- CaMg3H4N4 (P2): HSE06 ρ_calc 2.275 g/cc, average distance from each atom to its closest neighbor 1.421 Å, lattice parameter a 4.764 Å, cell length b 4.596 Å, lattice parameter c 5.773 Å, β angle of the conventional unit cell 92.43 deg
- YZrB4 (P6/mmm), 2 + 2 superlattice: r²SCAN electronic density of states near the Fermi level (within about 0.4 eV) 0.213 states/eV per atom
- SrCu3 (R-3m): r2SCAN+SOC formation energy from the elements -0.06 eV/atom
- Pt7Pd (Fm-3m): BLYP (remark: doubtful: it includes the strain energy of another functional's geometry) formation energy from the elements 0.06 eV/atom
- Li2ThSnSe4 (P2/m): GGA-PBEsol (remark: doubtful) directional harmonic mean hole mass ⟨1/mh*⟩⁻¹ 0.291 m_0
- Ba2Ag (R-3m): GGA-PBEsol cell volume per atom 48.1 Å3/atom
- Sc2HfO (Cmmm): SevenNet-0 (machine-learned potential) (remark: without LO-TO splitting) highest Γ-point phonon frequency 322 1/cm
- NiSi (nickel monosilicide) (Fm-3m): WC electronic density of states near the Fermi level (within about 0.2 eV) 0.577 states/eV per atom, Fermi velocity averaged over the Fermi surface 8.057 10⁵ m/s
- Sc2Zr2SiGe3As4 (Fmm2): PET-MAD-S 1.6 (machine-learned potential) formation energy from the elements -0.76 eV/atom
- Sn2Si3C4Ge (R3m), at 3 GPa: LDA cell volume per atom 13.6 Å3/atom
- MgRuCoSi (F-43m): AM05 formation energy from the elements -0.34 eV/atom
- CuAl (Pm-3m): GGA-PBEsol cell volume per atom 12.9 Å3/atom; vs experimental value: CuAl (C2/m): volume 14.03 Å³/atom (diffraction)